First-principles data

We ran optPBE-vdW on manganese aluminum (MnAl) (#221) (biaxially strained by -0.8% in the (110) plane) and found that its volume is 12.7 Å³ per atom.
We ran AM05 on Al<sub>4</sub>MgCa (#216) and found that its volume is 19.8 Å³ per atom.
We ran DFT (PBEsol) on AgYSr<sub>2</sub>Se<sub>4</sub> (#10) and found that its volume is 26.2 Å³ per atom.
When cubic lead fluoride is calculated with optPBE-vdW, the volume is 18.0 Å³ per atom. Experiment gives PbF2 (Fm-3m) a volume of 18.02 Å³/atom (diffraction).